DFT results

crystal, symmetry, case, observed, functional, cell volume per atom [Å3/atom]
wurtzite zinc sulfide, No. 186, at 2.5 GPa, ZnS (P63mc) at ambient pressure: volume 19.81 Å³/atom (diffraction), LDA, 18.0
Ca2Bi, No. 139, -, volume 30.71 Å³/atom (diffraction), PET-OMAD-S (machine-learned potential), 32.0
ordered Mg0.5Zn0.5Te, No. 115, -, -, PET-OMAD-S (machine-learned potential), 30.6
ordered Mg0.5Zn0.5Se, No. 166, "ε_[0001] = -2.4%, uniaxial", -, PBEsol, 19.1
löllingite (iron diarsenide), -, -, volume 15.19 Å³/atom (diffraction), rSCAN, 15.0
fcc barium, -, -, "Ba (Im-3m): volume 63.44 Å³/atom (300 K, diffraction)", PET-MAD-S 1.6 (machine-learned potential), 65.3
Nb2CP, P63/mmc, -, -, PBEsol, 13.3
Si2As2O, No. 36, -, -, PBE, 21.0
bct tin, No. 139, -, volume 29.51 Å³/atom (diffraction), RPBE, 29.6
Ti2VC3, No. 139, -, -, PET-OMAD-S (machine-learned potential), 9.5
NaCl-type calcium sulfide, -, (001) in-plane biaxial strain of +0.8%, unstrained CaS (Fm-3m): volume 23.03 Å³/atom (diffraction), LDA, 22.0
Al3PSb2, No. 44, -, -, PET-OMAD-S (machine-learned potential), 25.8